Simulation summary

Task: estimate the PBE result for orthorhombic Ge₂N₂O (Cmc2₁) (+0.5% (001) biaxial strain).
Answer: average volume per atom 14 Å3/atom
Experimentally, unstrained Ge2N2O (Cmc21) has a volume of 13.68 Å³/atom (diffraction).

Q: What does LDA give for orthorhombic VGeSi (Fdd2) (uniaxially strained by +1.5% along [100], zero transverse strain)?
A: The DOS near E_F (about ±0.2 eV) is 0.642 states/eV per atom.

Task: estimate the PBE result for an atomically thin sheet of TiZrPtS₆ (with the lattice vectors of HfZrTiS₆).
Answer: calculated bandgap 1.0 eV

Q: What does LDA give for RbTiSSe (Pmm2)?
A: The volumetric mass density is 3.424 g cm⁻³, the mean nearest-neighbour distance is 2.536 Å, the a-axis length is 3.910 Å, the cell parameter along the b axis is 4.073 Å, the cell parameter along the c axis is 7.442 Å and the mean bond length between the Rb site and its 4 nearest neighbours is 3.159 Å.

Q: What does rev-vdW-DF2 give for hexagonal W₃NbSe₈ (P6̄m2)?
A: The DOS near E_F (about ±0.4 eV) is 0.219 states/eV per atom.

Q: What does r²SCAN give for half-Heusler PtScSb (F4̄3m)?
A: The electron band mass is 1.09 mₑ.

Q: What does SevenNet-0 (machine-learned potential) give for trigonal Zn₂PbS₂Se (P3m1)?
A: The average volume per atom is 25 Å3/atom.

Task: estimate the PET-OMAD-S (machine-learned potential) result for In2GaAlN4 (P3m1) (+1% biaxial strain in the (11-20) plane).
Answer: average volume per atom 13 Å3/atom

Q: What does PBE give for rhombohedral FeBi₂AlO₆ (R3) (with the lattice vectors of ScBi₂FeO₆)?
A: The largest atomic spin magnetic moment is 4.121 Bohr magnetons.

Q: What does PET-MAD-S 1.6 (machine-learned potential) give for hexagonal HfN (hafnium mononitride) (P6₃/mmc) (-3% biaxial strain in (0001), no Poisson relaxation) (remark: without LO-TO splitting)?
A: The highest Γ-point phonon frequency is 665 cm-1.

Q: What does PBEsol give for HfZr3O8 (Amm2) (+1.5% uniaxial strain along [100], other dimensions held)?
A: The E_strained − E_unstrained is 2.714 meV atom⁻¹ and the uniaxial stress (tension positive) is 5.580 GPa.

Task: estimate the B3LYP result for rhombohedral NaScF₄ (sodium scandium tetrafluoride) (R3̄m).
Answer: calculated bandgap 8.9 eV